Ba2CuZn [Amm2] by GGA-PBEsol => D(E) averaged from about 0.2 eV below to about 0.2 eV above EF 0.807 states/eV per atom, mean carrier speed at the Fermi energy 3.462 10⁵ m/s, Hill shear modulus 7.36 GPa, VRH Young's modulus 19.50 GPa, ν_VRH 0.325, polycrystalline longitudinal sound velocity 2.327 km s⁻¹
Ga2Se2Te [I41md], As atom occupying a Te lattice site (As_Te), 1 in 6 by HISS => computed widest band gap in the vicinity of the Fermi level 1.603 eV, computed HOMO-LUMO gap 1.603 eV, net μ_spin per cell 1 μ_B, maximum local spin moment 0.468 μ_B
Hf2IrAl8 [P4/mmm], neutral O interstitial, 33-atom cell by N12 => D(E) averaged from about 0.4 eV below to about 0.4 eV above EF 0.354 states/eV per atom
AuAg2Sn(100) surface [I-4m2], 6.5 Å film by MS-PBEl => D(E) averaged from about 0.2 eV below to about 0.2 eV above EF 0.352 states/eV per atom
beta-GaS [P63/mmc], Fe atom occupying a Ga lattice site (Fe_Ga), 1 in 16 by r2SCAN+rVV10 => unit-cell parameter a 3.589 angstrom, unit-cell edge length c 15.41 angstrom, average distance from the impurity site to the 4 nearest atoms 2.337 angstrom, atomic volume change ΔΩ/Ω0 -0.156 %
La2PtAl3 [R-3m], neutral N interstitial, 24-atom cell by r²SCAN => D(E) averaged from about 0.4 eV below to about 0.4 eV above EF 0.502 states/eV per atom
MoPt9Cu2 [P4/mmm], neutral Pt on the Cu site (Pt_Cu), 48-atom cell, from the pure elements by GGA-PBEsol => E_form 0.53 eV
KTlSe3(110) surface [Cmc21], 12.0 Å film by HISS+SOC => computed minimum direct band gap 1.900 eV
cubic BaSnO3 [Pm-3m], Ge substituting for Sn, 1 in 8 by HSE => computed widest band gap in the vicinity of the Fermi level 2.281 eV, computed HOMO-LUMO gap 2.281 eV [lab value: undoped BaSnO3 (cubic perovskite, Pm-3m): band gap 2.99 eV (single crystal, 300 K, optical absorption)]
Ru5Ni3(11-20) surface [P3m1], 4.0 Å film by GGA-PBEsol => surface energy γ 3.21 J/m2
CuO2Br, slab cut parallel to the (11-20) plane, about 9 Å thick (on the ordered crystal's own axes), with Ni for the outermost Cu by BLYP => work function φ 5.55 eV
2H-WTe2, Cl atom occupying a Te lattice site (Cl_Te), 1 in 16 by rSCAN (remark: doubtful: it includes the strain energy of another functional's geometry) => substitution energy E_sub -0.04 eV